Computed values

* In2S3 (space group R-3c), +5.4% shear strain between [11-20] and [1-100]: GLLB-SC mean electron effective mass 0.12 electron masses
* hexagonal SrPdGa (space group P6̄2m, no. 189): DFT (PBEsol) lowest optical phonon at the zone centre (negative if imaginary) 51.51 cm⁻¹
* C32H34N2O2Se2 (space group P-1): HSE06+D3(BJ) (remark: doubtful: it includes the strain energy of another functional's geometry) formation energy -0.11 eV per atom
* cubic BaVO₃ (space group Pm3̄m, no. 221), under uniaxial strain of +1.5% in the [111] direction: DFT (PBEsol) lattice constant a 3.910 Å, density 6.566 g/cm³, mean distance to the nearest neighbour 2.114 Å, shortest distance from Ba to its first shell of neighbours 2.748 Å, longest distance from Ba to its first shell of neighbours 2.781 Å, mean transverse strain -0.310 % [measured: unstrained BaVO3 (Pm-3m): a = 3.943 Å (295 K, Rietveld analysis of diffraction data)]
* C5H5ClIN (space group P21/m), -2.25% uniaxial strain along [001]: HSE06+D3 longest distance from N to its first shell of neighbours 1.047 Å
* rhombohedral ScPd₂Ga₄ (space group R3̄m, no. 166): HSE06 hybrid DFT bulk modulus 108 GPa
* tetragonal V₃Ir₂ (space group P4/mmm, no. 123): PET-OMat-S (machine-learned potential) shear modulus (Hill average) 101.5 GPa, Young's modulus (Hill average) 267.8 GPa, elastic constant C11 415.0 GPa, elastic constant C12 135.8 GPa, elastic constant C13 196.1 GPa, elastic constant C33 327.8 GPa
* orthorhombic TiMoAl₆ (space group Cmme, no. 67), at 8 GPa: r2SCAN meta-GGA volume 14.4 Å³ per atom
* tetragonal SnSbO₄ (space group I4̄m2, no. 119), with the lattice vectors of SnBiO₄: r2SCAN meta-GGA density of states within about 0.2 eV of the Fermi level 0.204 states/eV per atom
* RbAu2PSe4 (space group I222): MVS mean electron effective mass 0.78 electron masses
* orthorhombic K₂SnAs₂ (space group Ibam, no. 72): r2SCAN meta-GGA volume 34.0 Å³ per atom
* NaYSSe (space group R3m): DFT (PBEsol) bulk modulus 45 GPa